Computed values

r2SCAN+rVV10 run on tetragonal Mg-Pd-Pt-Ag compound Mg4PdPtAg2 [P4/mmm] finished: magnetic moment per atom = 0.00 μB/atom
Boltzmann transport with scattering in proportion to the density of states (r2SCAN's bands fitted to HSE06's, with spin-orbit coupling) run on orthorhombic strontium cadmium oxide (SrCdO2) [Pmmn] finished: Seebeck coefficient at 600 K and a hole concentration of 10²¹ cm⁻³ with a scattering rate proportional to the density of states = 217 uV/K
DFT (r2SCAN) run on monoclinic HfTi2GeO8 [C2] finished: optical dielectric constant = 5.53, wavenumber of the lowest optical phonon at the Γ point = 128 cm-1, highest Γ-point phonon frequency including LO–TO splitting = 857 cm-1, average frequency ω_avg of the polar lattice vibrations = 239 cm-1
DFT (r2SCAN) run on orthorhombic ScTc2SiC [Cmcm], (1 1 0) facet finished: vacuum work function = 3.36 eV
the Hubbard-I limit (on PBEsol, with multiplets scaled to measurement) run on trigonal Pr2HfAs2F4 [P-3m1] finished: valence of the f ion in the Hubbard-I limit = 3, energy to transfer an electron from the valence band to the f shell (Hubbard-I) = 4.3 eV
DFT (r2SCAN) run on monoclinic KGeNbO5 [P21/c] finished: crystallographic density Dx = 4.27 g/cm³, decomposition energy ΔEd (compound minus competing phases) = 19 meV per atom, atomisation energy per atom = 5.57 eV atom⁻¹
DFT (r2SCAN) run on tetragonal lead molybdenum oxide (PbMoO4) [I41/amd] finished: shear modulus G = 16 GPa, Young's modulus E = 46 GPa [experiment: PbMoO4 (I41/a): shear modulus = 24 GPa, Young's modulus = 66 GPa]
r2SCAN+rVV10 run on tetragonal Zn3Sn2P4Te [I-4m2], (0 0 1) facet finished: surface energy = 0.77 J m⁻²
Boltzmann equation in PET-MAD, on a structure that the potential relaxed and DFT didn't run on monoclinic silver phosphide (AgP2) [P21/c], temperature: 300 finished: relative coherence contribution to the lattice thermal conductivity at 300 K (BTE, machine-learned potential) = 26.00 %, τ_4ph⁻¹/τ_tot⁻¹ for heat-carrying phonons at T = 300 K (machine-learned potential, Boltzmann equation) = 15.0 %, thermal-conductivity-weighted median phonon mean free path at 300 K from the BTE with a machine-learning interatomic potential = 3.5 nm, κL along a at 300 K (MLIP, BTE) = 0.45 W/m·K, b-axis lattice thermal conductivity at 300 K (machine-learned interatomic potential, phonon BTE) = 0.69 W/m·K, c-axis κ_lat at 300 K from Boltzmann transport with a machine-learned force field = 1.00 W/m·K
DFT (r2SCAN) run on Zr2TaB6 [P6/mmm] finished: crystallographic density Dx = 8.02 g/cm³, decomposition energy ΔEd (compound minus competing phases) = 9 meV per atom, atomisation energy per atom = 7.22 eV atom⁻¹, total density of states (TDOS) at EF = 0.19 per eV per atom
DFT-PBEsol run on monoclinic cadmium zirconium nitride (CdZr4N6) [C2/m], (1 3 1) facet finished: surface energy = 1.17 J m⁻²
hybrid DFT (HSE06) run on trigonal YAlTeO6 [P312] finished: average volume per atom = 11.8 Å³ per atom